Calculated properties

TaTi2Se6, P incorporated on the Se sublattice (next to 3 Ti) in a sheet, x_P = 16.7% by r2SCAN+SOC => electron work function 5.53 eV
AgCd, thin film exposing the (11-20) face, ~8 Å thick by DFT (PBE) => electron work function 4.10 eV
MoP2 (space group C2/m), (100) surface, 3.7 Å film by DFT-LDA => electron work function 4.73 eV
HfNbCrN3(11-20) surface (space group P3m1, #156), 4.8-Å-thick slab by r2SCAN meta-GGA (remark: doubtful) => electron work function 3.57 eV
Ta2WSi6(001) surface (space group C222, #21), 6.5-Å-thick slab by DFT (PBE) => electron work function 3.93 eV
hexagonal GST124(10-11) surface, 7.5-Å-thick slab by DFT (PBE) => electron work function 4.90 eV
Fe3C, (100) film, about 8 Å thick, with Os for the outermost Fe by r2SCAN meta-GGA (remark: doubtful) => electron work function 5.18 eV
ZrTa2C3(100) surface (space group P21/m, #11), 11.1-Å-thick slab by DFT (PBEsol) => electron work function 3.53 eV
RuVO4(010) surface (space group P21/c, #14), 4.8-Å-thick slab by r2SCAN meta-GGA => electron work function 5.67 eV
gallium(II) selenide(10-10) surface (space group P63/mmc, #194), 16.3-Å-thick slab by r2SCAN meta-GGA => electron work function 4.94 eV; vs experimental value: GaSe (P-6m2): work function = 5.2 eV (ultraviolet photoemission in ultrahigh vacuum)
GeYSbTe4, neutral Sb-on-Y antisite in a sheet, 28-atom cell by rVV10 (remark: doubtful) => electron work function 4.13 eV
ordered Hf0.5Zr0.5Si(010) surface (space group Pmc21, #26), 15.7-Å-thick slab by DFT-LDA => electron work function 4.10 eV
Ru2Rh(001) surface (space group C2/m, #12), 18.4-Å-thick slab by BLYP => electron work function 4.40 eV
indium zinc sulfide, Al incorporated on the Zn sublattice in a sheet, on 1 of 4 sublattice sites by DFT (PBEsol) (remark: doubtful) => electron work function 5.50 eV
AgMg3, (0001) film, about 12 Å thick by DFT (PBEsol) => electron work function 3.95 eV
ordered W0.5Mo0.5Si2(010) surface (space group Cmmm, #65), 7.8-Å-thick slab by RPBE => electron work function 4.34 eV
Ni2PClBr2 (space group Pmm2, #25), atomically thin sheet, 1L by PBE+D3(BJ) (remark: doubtful) => electron work function 5.58 eV
Hg2As3I (space group C2/c), (001) surface, 16.6 Å film by DFT (PBEsol) => electron work function 4.45 eV
CoNi2Cu(110) surface (space group Pmm2, #25), 8.0-Å-thick slab by WC => electron work function 5.09 eV
stannic oxide, P incorporated on the O sublattice in a sheet, x_P = 12.5% by LAK (remark: doubtful: the cells may be in different spin or electronic states, so their differences needn't come from the stated change) => electron work function 6.87 eV
HfZrTiN3 (space group Imm2), (010) surface, 8.9 Å film by DFT (PBEsol) => electron work function 2.40 eV
CePt2Si2(100) surface (space group P4/nmm, #129), 4.2-Å-thick slab by DFT (PBEsol) => electron work function 4.31 eV
ordered Hf0.5Zr0.5Si2(100) surface (space group Pmma, #51), 7.3-Å-thick slab by DFT (PBE) => electron work function 4.28 eV
TiAu2(001) surface (space group I4/mmm, #139), 16.9-Å-thick slab by r2SCAN meta-GGA (remark: doubtful) => electron work function 5.09 eV